DFT-LDA predicts that Zr5Ru4Ni (P4/mmm) (remark: doubtful: it includes the strain energy of another functional's geometry) has a formation energy of -0.57 eV/atom.
HSE06 hybrid DFT gives the Li_Nb defect in monoclinic wolframite ScNbO4 (1 of 4 replaced) a lattice constant a of 4.801 Å, a lattice constant b of 5.779 Å, a lattice constant c of 5.164 Å, a mean distance from the doped site to its 6 nearest neighbours of 2.172 Å and a change in volume per atom of 2.942 %.
r2SCAN meta-GGA predicts that the Al_Ti (q = 0) defect in TiAl3 (P63/mmc) (48 atoms per supercell) has a density of states within about 0.4 eV of the Fermi level of 0.482 states/eV per atom.
mBEEF gives a (111)-oriented surface of WAl (Fd-3m) (t_film = 10.8 Å) a density of states within about 0.2 eV of the Fermi level of 0.497 states/eV per atom.
HSE06 hybrid DFT predicts that Na2CaP2O7 (P-1) has a theoretical widest gap near the Fermi level of 6.830 eV and a theoretical gap between filled and empty levels of 6.830 eV.
N12 predicts that the Si_Ge (q = 0) defect (next to 1 Ge, 2 Si and 1 Sn) in SnGe2Si13 (Cm) (32 atoms per supercell, pure elements as reference) (remark: doubtful: it includes the strain energy of another functional's geometry) has a formation energy of 0.02 eV.
SG4 predicts that Mg substituting for Ag (next to 10 Ag and 2 Pd) in Pd2Ag7 (P-31m) (1 in 21) has a substitution energy of -0.75 eV.
SOGGA gives the (11-20) surface of Cd3HgZnS5 (R3m) (6.1 Å film) an electron affinity of 4.15 eV.
MACE-MPA-0 (machine-learned potential) gives RbK5AsBi (P-6m2) a shear modulus (Hill average) of 4.86 GPa, a Young's modulus (Hill average) of 12.79 GPa, an elastic constant C11 of 19.34 GPa, an elastic constant C12 of 12.68 GPa, an elastic constant C13 of 4.02 GPa and an elastic constant C33 of 23.94 GPa.
HSE06 hybrid DFT gives a (11-20)-oriented surface of CaHgO2 (R-3m) (t_film = 3.6 Å) a theoretical band gap of 4.53 eV.
HSE06 hybrid DFT gives a (010)-oriented surface of MgCd2Se3 (Imm2) (t_film = 12.8 Å) a surface energy of 0.32 J/m2.
vdW-DF3-opt2 predicts that ScHfCu (I4mm) has a density of states within about 0.4 eV of the Fermi level of 1.164 states/eV per atom.
HSE06 hybrid DFT gives a (101)-oriented surface of AgSn4 (P4/nbm) (t_film = 6.6 Å) a theoretical band gap of 0.00 eV.
DFT (PBEsol) predicts that a (100)-oriented surface of BaRh2GeP (I4mm) (t_film = 6.0 Å) has a density of states within about 0.2 eV of the Fermi level of 0.551 states/eV per atom.
PBEsol+DMFT gives a (110)-oriented surface of Fe5CoNi4 (P4/mmm) (t_film = 3.5 Å) a largest lasting moment of a d shell in the paramagnet of 2.743 μB and a largest instantaneous moment of a d shell of 2.882 μB.
BEEF-vdW gives the V_Pb (q = 0) defect in Sr2TiPbO6 (P21/c) (40 atoms per supercell) (remark: doubtful) a theoretical widest gap near the Fermi level of 0.897 eV.
PET-OMat-S (machine-learned potential) predicts that NiAs-type NbS has a volume of 15.7 Å³/atom. Experimentally, it has a volume of 15.42 Å³/atom (diffraction).
r2SCAN+D3(BJ) gives the La_Sc defect in ScSb3S6 (P21/m) (1 of 4 replaced) a substitution energy of -1.09 eV.
DFT (PBEsol) predicts that the V_O (q = 0) defect (3-fold site) in Sc6ReO12 (R-3) (38 atoms per supercell, pure elements as reference) (remark: doubtful: the cell isn't fully relaxed) has a formation energy of 4.47 eV.
HSE06 hybrid DFT predicts that a (010)-oriented surface of Pb5S3Te2 (R-3m) (t_film = 8.7 Å) has an ionization potential of 4.90 eV.
PBEsol+DMFT gives Sc3Rh2Ag (P4/mmm) a largest lasting moment of a d shell in the paramagnet of 0.000 μB, a largest instantaneous moment of a d shell of 1.190 μB and a mass enhancement of the quasiparticles of 1.028.
SOGGA11 gives W6PCl17 (Imm2) (remark: doubtful: a missing or small moment may come from starting with too little spin, or none) a theoretical widest gap near the Fermi level of 0.331 eV and a theoretical gap between filled and empty levels of 0.000 eV.
r2SCAN+rVV10 predicts that a (10-10)-oriented surface of ZrGe2O6 (P-31m) (t_film = 12.7 Å) has a surface energy of 1.90 J/m2.
DFT-LDA predicts that InSbTe4 (C2/m) has a volume of 29.9 Å³/atom.
DFT (PBEsol) gives the Zr_Ti defect in Ti2IrCo (R-3m) (1 of 16 replaced) a lattice constant a of 4.295 Å, a lattice constant c of 10.52 Å, a mean distance from the doped site to its 8 nearest neighbours of 2.702 Å and a change in volume per atom of 1.366 %.
r2SCAN meta-GGA gives the Hf_Zr defect (site 1 of 2) in Zr3W3C5 (Cm) (16.7% Hf-doped) a density of states within about 0.4 eV of the Fermi level of 0.356 states/eV per atom.
DFT (PBEsol) predicts that a neutral Cu-on-Pd antisite (site 2 of 5) in Pd12CuSn3 (P4/mmm) (32-atom cell) has a density of states within about 0.4 eV of the Fermi level of 0.651 states/eV per atom.
r2SCAN+SOC predicts that a (100)-oriented surface of Y3GeC (Cmcm) (t_film = 5.5 Å) has a density of states within about 0.4 eV of the Fermi level of 0.636 states/eV per atom.
v2-sregTM predicts that the Li_In defect in CuAl2-type AgIn2 (1 of 16 replaced) has a density of states within about 0.4 eV of the Fermi level of 0.388 states/eV per atom.
HSE06 hybrid DFT gives BaBiBO4 (C2/m) a lattice constant a of 13.35 Å, a lattice constant b of 5.150 Å, a lattice constant c of 6.574 Å, a density of 6.294 g/cm³, a mean distance to the nearest neighbour of 1.764 Å and a β of the conventional cell of 100.6 °.
HSE06 hybrid DFT predicts that N substituting for B (site 1 of 3) in Ta3W3B4 (Cm) (1 in 12) has a density of states within about 0.4 eV of the Fermi level of 0.264 states/eV per atom.
DD-RSH-CAM gives the P_As defect in Rb2SnAs2 (Ibam) (1 of 12 replaced) a theoretical widest gap near the Fermi level of 1.878 eV and a theoretical gap between filled and empty levels of 1.878 eV.